DFT results

When rock-salt NaCl [Fm-3m] is calculated with BLYP, the rigidity modulus μ of the isotropic aggregate is 13.4 GPa, the E$_{iso}$ is 33.4 GPa, the orientation-averaged Poisson's ratio is 0.246, the elastic modulus C$_{11}$ is 41.4 GPa, the elastic modulus C$_{12}$ is 12.2 GPa and the elastic modulus C$_{13}$ is 12.2 GPa. When it is measured, the shear modulus is 14.7 GPa (halite, 298 K), the Young's modulus is 38 GPa (cubic, polycrystal, 293 K), the Poisson's ratio is 0.243 (298.15 K), the C11 is 48.7 GPa (halite, single crystal) and the C12 is 12.4 GPa (single crystal, 298 K, adiabatic).

When potassium magnesium carbonate [R-3m] is calculated with vdW-DF-cx, the rigidity modulus μ of the isotropic aggregate is 25.4 GPa, the E$_{iso}$ is 66.4 GPa, the orientation-averaged Poisson's ratio is 0.309, the elastic modulus C$_{11}$ is 167 GPa, the elastic modulus C$_{12}$ is 50.7 GPa and the elastic modulus C$_{13}$ is 26.4 GPa.

We ran SCAN on manganese tungstate [P2/c] and found that its rigidity modulus μ of the isotropic aggregate is 56.1 GPa, its E$_{iso}$ is 149 GPa, its orientation-averaged Poisson's ratio is 0.326, its elastic modulus C$_{11}$ is 210 GPa, its elastic modulus C$_{12}$ is 97.0 GPa and its elastic modulus C$_{13}$ is 112 GPa.

We ran rev-vdW-DF2 on spherocobaltite (cobalt carbonate) and found that its rigidity modulus μ of the isotropic aggregate is 55.9 GPa, its E$_{iso}$ is 146 GPa, its orientation-averaged Poisson's ratio is 0.308, its elastic modulus C$_{11}$ is 244 GPa, its elastic modulus C$_{12}$ is 112 GPa and its elastic modulus C$_{13}$ is 80.6 GPa.

When alpha-zirconium is calculated with r2SCAN+D3, the rigidity modulus μ of the isotropic aggregate is 41.3 GPa, the E$_{iso}$ is 108 GPa, the orientation-averaged Poisson's ratio is 0.314, the elastic modulus C$_{11}$ is 157 GPa, the elastic modulus C$_{12}$ is 64.5 GPa and the elastic modulus C$_{13}$ is 65.1 GPa. Experiment gives it a shear modulus of 35.9 GPa, a Young's modulus of 95 GPa (298 K, commercial purity), a Poisson's ratio of 0.355 (298 K), a C11 of 144 GPa (hexagonal, single crystal, 298 K), a C12 of 72.8 GPa (hcp, single crystal, 298 K) and a C13 of 65.4 GPa (α, single crystal).

We ran AM05 on Mn3Sn [P63/mmc] and found that its rigidity modulus μ of the isotropic aggregate is 65.3 GPa, its E$_{iso}$ is 174 GPa, its orientation-averaged Poisson's ratio is 0.328, its elastic modulus C$_{11}$ is 301 GPa, its elastic modulus C$_{12}$ is 122 GPa and its elastic modulus C$_{13}$ is 88.5 GPa. When Mn3Sn (P63/mmc) is measured, the C13 is 18.1 GPa (hexagonal kagome, antiferromagnetic, single crystal, 300 K, resonant ultrasound spectroscopy).

When scheelite-type lead molybdate is calculated with revPBE+D3 (remark: D3 may have made this false), the rigidity modulus μ of the isotropic aggregate is 14.4 GPa, the E$_{iso}$ is 39.3 GPa, the orientation-averaged Poisson's ratio is 0.361, the elastic modulus C$_{11}$ is 81.0 GPa, the elastic modulus C$_{12}$ is 48.0 GPa and the elastic modulus C$_{13}$ is 27.7 GPa. When PbMoO4 (I41/a) is measured, the shear modulus is 24.5 GPa (wulfenite, single crystal, 298 K, isotropic average), the Young's modulus is 66 GPa, the Poisson's ratio is 0.348 (298 K, Hill average from single-crystal elastic constants, ultrasonic pulse), the C11 is 108 GPa (single crystal, 293 K), the C12 is 68 GPa (wulfenite, 298 K) and the C13 is 51 GPa (wulfenite, single crystal, 298 K).

When calcium titanium silicate [C2/c] is calculated with optB86b-vdW, the rigidity modulus μ of the isotropic aggregate is 68.0 GPa, the E$_{iso}$ is 174 GPa, the orientation-averaged Poisson's ratio is 0.277, the elastic modulus C$_{11}$ is 202 GPa, the elastic modulus C$_{12}$ is 76.9 GPa and the elastic modulus C$_{13}$ is 62.2 GPa.

We ran GGA-PBE on V$_{2}$FeO$_{4}$ [Fd-3m] and found that its rigidity modulus μ of the isotropic aggregate is 42.8 GPa, its E$_{iso}$ is 119 GPa, its orientation-averaged Poisson's ratio is 0.391, its elastic modulus C$_{11}$ is 227 GPa, its elastic modulus C$_{12}$ is 161 GPa and its elastic modulus C$_{13}$ is 161 GPa.

We ran r2SCAN meta-GGA on Cr$_{2}$Ca$_{3}$Si$_{3}$O$_{12}$ [Ia-3d] and found that its rigidity modulus μ of the isotropic aggregate is 95.8 GPa, its E$_{iso}$ is 241 GPa, its orientation-averaged Poisson's ratio is 0.255, its elastic modulus C$_{11}$ is 313 GPa, its elastic modulus C$_{12}$ is 89.4 GPa and its elastic modulus C$_{13}$ is 89.4 GPa. Experimentally, it has a shear modulus of 92 GPa (uvarovite garnet), a C11 of 304 GPa (uvarovite, garnet, single crystal, 298 K) and a C12 of 91 GPa (uvarovite, garnet, single crystal, 298 K).

When hafnium germanate [I4$_{1}$/a] is calculated with rVV10, the rigidity modulus μ of the isotropic aggregate is 93.4 GPa, the E$_{iso}$ is 245 GPa, the orientation-averaged Poisson's ratio is 0.310, the elastic modulus C$_{11}$ is 396 GPa, the elastic modulus C$_{12}$ is 163 GPa and the elastic modulus C$_{13}$ is 131 GPa.

When D03 GaFe$_{3}$ is calculated with optB86b-vdW, the rigidity modulus μ of the isotropic aggregate is 59.2 GPa, the E$_{iso}$ is 161 GPa, the orientation-averaged Poisson's ratio is 0.357, the elastic modulus C$_{11}$ is 204 GPa, the elastic modulus C$_{12}$ is 178 GPa and the elastic modulus C$_{13}$ is 178 GPa.

We ran r2SCAN+D3 on terbium tetraboride [P4/mbm] and found that its rigidity modulus μ of the isotropic aggregate is 158 GPa, its E$_{iso}$ is 371 GPa, its orientation-averaged Poisson's ratio is 0.175, its elastic modulus C$_{11}$ is 476 GPa, its elastic modulus C$_{12}$ is 76.5 GPa and its elastic modulus C$_{13}$ is 35.0 GPa.

When cubic titanium carbide is calculated with DFT-LDA, the rigidity modulus μ of the isotropic aggregate is 199 GPa, the E$_{iso}$ is 483 GPa, the orientation-averaged Poisson's ratio is 0.216, the elastic modulus C$_{11}$ is 592 GPa, the elastic modulus C$_{12}$ is 128 GPa and the elastic modulus C$_{13}$ is 128 GPa. Experimentally, it has a shear modulus of 182 GPa (cubic, polycrystal, 293 K, isotropic average from single-crystal data), a Young's modulus of 440 GPa, a Poisson's ratio of 0.182 (rock salt), a C11 of 513 GPa (halite, single crystal) and a C12 of 110 GPa (single crystal).

When LiSAF (LiSAF) is calculated with GGA-PBEsol, the rigidity modulus μ of the isotropic aggregate is 30.9 GPa, the E$_{iso}$ is 79.5 GPa, the orientation-averaged Poisson's ratio is 0.289, the elastic modulus C$_{11}$ is 101 GPa, the elastic modulus C$_{12}$ is 38.4 GPa and the elastic modulus C$_{13}$ is 46.5 GPa. Measurements on LiSrAlF6 (P-31c) find a Young's modulus of 109 GPa (trigonal, 300 K).

When V2GeC [P63/mmc] is calculated with r2SCAN meta-GGA, the rigidity modulus μ of the isotropic aggregate is 108 GPa, the E$_{iso}$ is 273 GPa, the orientation-averaged Poisson's ratio is 0.268, the elastic modulus C$_{11}$ is 301 GPa, the elastic modulus C$_{12}$ is 132 GPa and the elastic modulus C$_{13}$ is 148 GPa.

We ran PBE0 on spinel germanium nitride and found that its rigidity modulus μ of the isotropic aggregate is 186 GPa, its E$_{iso}$ is 451 GPa, its orientation-averaged Poisson's ratio is 0.212, its elastic modulus C$_{11}$ is 421 GPa, its elastic modulus C$_{12}$ is 180 GPa and its elastic modulus C$_{13}$ is 180 GPa. In the lab, it shows a shear modulus of 188 GPa (laser ultrasonics).

When potassium tetracyanocadmate [Fd-3m] is calculated with DFT-LDA, the rigidity modulus μ of the isotropic aggregate is 2.74 GPa, the E$_{iso}$ is 7.86 GPa, the orientation-averaged Poisson's ratio is 0.438, the elastic modulus C$_{11}$ is 26.7 GPa, the elastic modulus C$_{12}$ is 18.1 GPa and the elastic modulus C$_{13}$ is 18.1 GPa.

When α-tungsten monoboride is calculated with HSE06 hybrid DFT, the rigidity modulus μ of the isotropic aggregate is 231 GPa, the E$_{iso}$ is 574 GPa, the orientation-averaged Poisson's ratio is 0.243, the elastic modulus C$_{11}$ is 624 GPa, the elastic modulus C$_{12}$ is 243 GPa and the elastic modulus C$_{13}$ is 245 GPa. When WB (β, orthorhombic Bf CrB-type, Cmcm) is measured, the Young's modulus is 608 GPa.

When calcium hexaboride [Pm-3m] is calculated with revPBE, the rigidity modulus μ of the isotropic aggregate is 83.0 GPa, the E$_{iso}$ is 209 GPa, the orientation-averaged Poisson's ratio is 0.258, the elastic modulus C$_{11}$ is 419 GPa, the elastic modulus C$_{12}$ is 6.3 GPa and the elastic modulus C$_{13}$ is 6.3 GPa. Experiment gives it a Young's modulus of 451 GPa (298 K).

We ran vdW-DF-cx on spessartine (Al$_{2}$Mn$_{3}$Si$_{3}$O$_{12}$) and found that its rigidity modulus μ of the isotropic aggregate is 84.5 GPa, its E$_{iso}$ is 217 GPa, its orientation-averaged Poisson's ratio is 0.284, its elastic modulus C$_{11}$ is 286 GPa, its elastic modulus C$_{12}$ is 108 GPa and its elastic modulus C$_{13}$ is 108 GPa. As measured, it has a shear modulus of 96.3 GPa (Brillouin scattering), a Poisson's ratio of 0.274 (garnet, single crystal, 298 K, Hill average of single-crystal constants, resonance), a C11 of 309.5 GPa (spessartite, garnet, single crystal, 298 K, 95 mol% spessartite) and a C12 of 113.5 GPa (spessartite, garnet, single crystal, 298 K, 95 mol% spessartite).

We ran r2SCAN+rVV10 on pyrite-type platinum diantimonide and found that its rigidity modulus μ of the isotropic aggregate is 72.6 GPa, its E$_{iso}$ is 182 GPa, its orientation-averaged Poisson's ratio is 0.254, its elastic modulus C$_{11}$ is 254 GPa, its elastic modulus C$_{12}$ is 57.8 GPa and its elastic modulus C$_{13}$ is 57.8 GPa. Measurements on it find a C11 of 260 GPa (pyrite, single crystal, 298 K, ultrasonic pulse-echo) and a C12 of 68 GPa (pyrite, single crystal, 298 K, ultrasonic pulse-echo).

When skutterudite cobalt triarsenide is calculated with DFT-LDA, the rigidity modulus μ of the isotropic aggregate is 96.3 GPa, the E$_{iso}$ is 234 GPa, the orientation-averaged Poisson's ratio is 0.217, the elastic modulus C$_{11}$ is 288 GPa, the elastic modulus C$_{12}$ is 62.8 GPa and the elastic modulus C$_{13}$ is 62.8 GPa.

We ran revPBE on thallium [P6$_{3}$/mmc] and found that its rigidity modulus μ of the isotropic aggregate is 5.35 GPa, its E$_{iso}$ is 14.9 GPa, its orientation-averaged Poisson's ratio is 0.388, its elastic modulus C$_{11}$ is 26.3 GPa, its elastic modulus C$_{12}$ is 19.9 GPa and its elastic modulus C$_{13}$ is 17.3 GPa. As measured, Tl (P63/mmc) has a shear modulus of 2.71 GPa, a Young's modulus of 8.1 GPa (hexagonal), a Poisson's ratio of 0.45 (polycrystal, 295 K), a C11 of 40.8 GPa (single crystal, 300 K), a C12 of 35.4 GPa (single crystal, 300 K) and a C13 of 29 GPa (single crystal, 300 K).